LAK run on AgGaSe2 (P-4m2, no. 115) finished: mean atomic volume = 26.2 Å^3/atom; vs experimental value: AgGaSe2 (I-42d): volume = 24.42 Å³/atom (diffraction)